{"formula": "ordered Si3.5Ge0.5C3", "sg": "R3m", "case": "at 4 GPa", "xc": "rev-vdW-DF2", "density of states within about 0.4 eV of the Fermi level [states/eV per atom]": 0.125}
{"formula": "Al2Cu9Ru", "sg": "P-3m1", "case": "at 2.5 GPa", "xc": "r²SCAN", "density of states within about 0.4 eV of the Fermi level [states/eV per atom]": 0.449}
{"formula": "V3Al3As8", "sg": "R3", "xc": "LAK", "density of states within about 0.4 eV of the Fermi level [states/eV per atom]": 0.260, "spin polarisation near the Fermi level [%]": 89.69, "largest spin moment on one atom [μB]": 2.366}
{"formula": "Zr2HfN3", "sg": "C2/m", "xc": "PBE", "density of states within about 0.4 eV of the Fermi level [states/eV per atom]": 0.308, "energy relative to the P21/m order [meV/atom]": 0.458}
{"formula": "Nb3HfO8", "sg": "C2/m", "case": "on the lattice of HfV3O8", "xc": "LDA+U", "density of states within about 0.4 eV of the Fermi level [states/eV per atom]": 0.520}
{"formula": "CoSb2", "sg": "Pa-3", "xc": "r²SCAN", "density of states within about 0.4 eV of the Fermi level [states/eV per atom]": 0.814}
{"formula": "NiMnSb", "sg": "I-4m2", "case": "on the lattice of CuMnSb", "xc": "vdW-DF-cx", "density of states within about 0.4 eV of the Fermi level [states/eV per atom]": 0.581, "largest spin moment on one atom [μB]": 3.788, "experiment": "unstrained NiMnSb (F-43m): ordered moment = 3.79 μB (for Mn, at 15 K, by polarised neutron scattering)"}
{"formula": "HfZrTi2Se8", "sg": "Pmm2", "xc": "AM05", "remark": "doubtful: the average over energy may be far from the value at the Fermi level itself, and can even change the other way", "density of states within about 0.4 eV of the Fermi level [states/eV per atom]": 0.347}
{"formula": "TiIrCoRuSi8", "sg": "Pmm2", "case": "on the lattice of RuCoIrNiSi8", "xc": "r²SCAN", "density of states within about 0.4 eV of the Fermi level [states/eV per atom]": 0.360}
{"formula": "NiMnH4", "sg": "P4/mmm", "xc": "PBEsol", "density of states within about 0.4 eV of the Fermi level [states/eV per atom]": 0.335}
{"formula": "Zr2HfCo6Si6", "sg": "C2/m", "case": "+1.5% uniaxial strain along [100]", "xc": "PBE", "density of states within about 0.4 eV of the Fermi level [states/eV per atom]": 0.584, "energy relative to the unstrained cell [meV/atom]": 2.429, "uniaxial stress, positive in tension [GPa]": 3.905}
{"formula": "ordered Ta0.5Nb0.5Al5", "sg": "P312", "xc": "rev-vdW-DF2", "remark": "doubtful", "density of states within about 0.4 eV of the Fermi level [states/eV per atom]": 0.487}
{"formula": "Sn3VS8", "sg": "P2/m", "case": "-1.6% uniaxial strain along [010]", "xc": "PBEsol", "density of states within about 0.4 eV of the Fermi level [states/eV per atom]": 0.323, "spin polarisation near the Fermi level [%]": 43.37, "largest spin moment on one atom [μB]": 0.691}
{"formula": "orthorhombic perovskite lanthanum manganese oxide", "xc": "optB86b-vdW", "density of states within about 0.4 eV of the Fermi level [states/eV per atom]": 0.234, "spin polarisation near the Fermi level [%]": 3.13, "largest spin moment on one atom [μB]": 3.531, "experiment": "ordered moment = 3.7 μB (orthorhombic, for Mn, 4.2 K)"}
{"formula": "Al6Zr10O", "sg": "P-31m", "case": "-2.4% biaxial strain in the (11-20) plane", "xc": "PBE", "density of states within about 0.4 eV of the Fermi level [states/eV per atom]": 0.821, "mean in-plane stress, positive in tension [GPa]": -5.005}
{"formula": "ordered NbMoS0.5Se3.5", "sg": "P3m1", "xc": "GFN1-xTB (tight binding)", "density of states within about 0.4 eV of the Fermi level [states/eV per atom]": 0.519}